Computed values

Task: estimate the MS2 result for a substitutional Br impurity at the Ge site in pyrite-type GeN2 (on 1 of 8 sublattice sites).
Answer: net spin magnetic moment per cell 1 μB and maximum spin magnetic moment on a single atom 0.234 μB

Task: estimate the PET-OMAD-S (machine-learned potential) result for the (100) surface of Na3LiWO5 (P-1) (10.4 Å film).
Answer: surface energy γ 0.91 J m-2

Q: What does r2SCAN give for LiCdInTe3 (P1)?
A: The bulk modulus K is 29 GPa.

Task: estimate the HSE06 result for a neutral H interstitial in Sn2CoTa6 (P31m, no. 157) (27-atom host supercell).
Answer: density of states within about 0.4 eV of the Fermi energy 0.410 states/eV per atom

Q: What does r²SCAN+D3(BJ)-ATM give for a neutral Si vacancy (site 1 of 4) in Sr5Ca3Si4 (Pm) (24-atom cell, from the pure elements)?
A: The formation energy is 2.95 eV.

Task: estimate the HISS result for a neutral vacancy on the Ca sublattice in Sn2Rh3Ca (P6mm, no. 183) (36-atom host supercell).
Answer: density of states within about 0.4 eV of the Fermi energy 0.376 states/eV per atom

Q: What does HSE06 give for a substitutional Pt impurity at the Cu site in CuSiO3 (Pmma, no. 51) (on 1 of 6 sublattice sites) (remark: not the ground state; doubtful: it includes the strain energy of another functional's geometry)?
A: The energy of substitution is 1.45 eV.

Q: What does r2SCAN give for a neutral V-on-I antisite (next to 1 Cd and 2 V) in a sheet of VCdI4 (36-atom cell) (remark: doubtful: the run may have ended in a false, metastable or unconverged electronic or spin state)?
A: The net spin magnetic moment per cell is 18 μB and the maximum spin magnetic moment on a single atom is 2.796 μB.

Task: estimate the HSE06 result for a substitutional Li impurity at the Ge site in thortveitite-type Sc2Ge2O7 (with 12.5% lithium).
Answer: calculated largest spacing between adjacent energy levels near the Fermi level 3.243 eV, calculated highest occupied to lowest unoccupied eigenvalue gap 2.498 eV, net spin magnetic moment per cell 3 μB and maximum spin magnetic moment on a single atom 0.822 μB

Q: What does HSE06 give for a substitutional Lu impurity at the Ta site in TaSi2 (P3_212, no. 153) (on 1 of 9 sublattice sites)?
A: The density of states within about 0.4 eV of the Fermi energy is 0.215 states/eV per atom.

Task: estimate the r²SCAN+rVV10 result for neutral Al on the Ir site in Al2CuIr (Cmme, no. 67) (supercell size: 32 atoms, reference: pure elements).
Answer: formation energy 4.52 eV

Task: estimate the LDA result for the (001) surface of IrPTe (P2_1/c, no. 14) (12.1 Å thick film).
Answer: ionization potential 4.99 eV

Task: estimate the HSE06 result for WCoGdNaO6 (P2_1, no. 4).
Answer: maximum spin magnetic moment on a single atom 6.935 μB

Q: What does LAK give for a neutral H interstitial in AlGa2InSb4 (I-42m, no. 121) (supercell size: 32 atoms, reference: pure elements) (remark: doubtful: it includes the strain energy of another functional's geometry)?
A: The formation energy is 1.68 eV.

Q: What does PBEsol give for Pu2LaB6C3 (R-3m, no. 166) (remark: not the ground state)?
A: The density of states within about 0.4 eV of the Fermi energy is 0.970 states/eV per atom, the spin polarization ratio near the Fermi energy is 70.92 %, the highest Γ-point phonon frequency of the simulation cell is 1355 cm^-1, the maximum spin magnetic moment on a single atom is 4.140 μB and the E_mix (ref. PuB2C and LaB2C, both R-3m) is -5.907 meV per atom.

Task: estimate the r2SCAN result for a neutral Y-on-Ca antisite (site 1 of 2) in SrCa2YSe4 (P2/m) (32-atom cell).
Answer: density of states within about 0.4 eV of the Fermi energy 0.275 states/eV per atom

Q: What does HSE06 give for RhCr2N (R3m, no. 160)?
A: The density of states within about 0.2 eV of the Fermi energy is 0.644 states/eV per atom and the average electron speed at the Fermi level is 3.624 10⁵ m/s.

Q: What does HSEsol+SOC give for the (010) surface of Bi2AgO3F (P2_1/m, no. 11) (5.3 Å thick film)?
A: The electron affinity is 3.15 eV.

Q: What does r2SCAN give for BiCa2Na3O6 (Fddd, no. 70)?
A: The cell volume per atom is 13.4 A^3/atom.
As measured, it has a volume of 13.41 Å³/atom (294 K, diffraction).

Task: estimate the optPBE-vdW result for Pt substituting for Cu in Au2CuSn3 (P21/m) (1 in 4).
Answer: density of states within about 0.4 eV of the Fermi energy 0.350 states/eV per atom

Task: estimate the SCAN result for WV2Si6 (C222, no. 21).
Answer: density of states within about 0.4 eV of the Fermi energy 0.394 states/eV per atom

Q: What does HSE06 give for a substitutional Co impurity at the Hf site (10-fold site) in Hf3Te2 (I4/mmm, no. 139) (on 1 of 15 sublattice sites)?
A: The density of states within about 0.4 eV of the Fermi energy is 0.340 states/eV per atom, the spin polarization ratio near the Fermi energy is 2.38 %, the net spin magnetic moment per cell is 2.201 μB and the maximum spin magnetic moment on a single atom is 2.046 μB.

Q: What does LDA give for a neutral Cs vacancy (9-fold site) in Cs2Sr2AsSb (P4mm) (24-atom cell) (remark: doubtful)?
A: The net spin magnetic moment per cell is 0.407 μB and the maximum spin magnetic moment on a single atom is 0.056 μB.

Q: What does r2SCAN give for a neutral Au-on-Ir antisite (site 1 of 3) in Ir5AuZn6 (Immm) (24-atom cell)?
A: The average outward relaxation of the first-neighbor shell around the defect is 0.060 Å and the largest host-atom relaxation distance is 0.064 Å.

Q: What does PBEsol give for a neutral O vacancy (site 4 of 8) in MgAl10O16 (R3m) (27-atom cell, from the pure elements)?
A: The formation energy is 6.59 eV.

Task: estimate the r2SCAN result for a substitutional Mg impurity at the Sc site in ScCs2Cl5 (P4/mmm, no. 123) (on 1 of 4 sublattice sites).
Answer: a-axis length 7.425 Å, lattice constant c 5.071 Å, average of the 6 shortest interatomic distances from the doping site 2.481 Å and ΔV/V (per-atom volumes) -1.455 %

Task: estimate the PET-OMat-S (machine-learned potential) result for Pd4CaGe2 (P4_2/mnm, no. 136).
Answer: bulk modulus K 114 GPa

Task: estimate the PBEsol result for a neutral vacancy on the Si sublattice (site 5 of 5) in Ge4Si7C (R3, no. 146) (supercell size: 24 atoms, reference: pure elements).
Answer: formation energy 1.26 eV

Q: What does PBEsol give for the (10-10) surface of InPt2Gd (P6_3/mmc, no. 194) (3.9 Å thick film)?
A: The magnetic moment is 1.79 Bohr magnetons per atom.

Q: What does HSE06 give for the (001) surface of PtAg8 (I4/mmm) (4.0 Å film) (remark: doubtful: it includes the strain energy of another functional's geometry)?
A: The surface energy γ is 0.97 J m-2.

Q: What does r²SCAN+D3(BJ) give for V substituting for Zr in 1T-ZrTe2 (P-3m1) (1 in 9)?
A: The density of states within about 0.4 eV of the Fermi energy is 0.307 states/eV per atom, the spin polarization ratio near the Fermi energy is 30.89 %, the net spin magnetic moment per cell is 2.05 μB and the maximum spin magnetic moment on a single atom is 2.099 μB.

Q: What does r²SCAN+D4 give for a neutral vacancy on the N sublattice (site 4 of 6) in Ga2B5N6As (Cm, no. 8) (supercell size: 42 atoms, reference: pure elements) (remark: doubtful: it includes the strain energy of another functional's geometry)?
A: The formation energy is 2.60 eV.